Benchmark for Dy2CoSi2 (C2/m)

Volume. Experiment gives 18.75 Å³/atom (diffraction). Calculations give 18.71 Å³/atom with DFT-r2SCAN and 18.78 Å³/atom with DFT-PBE.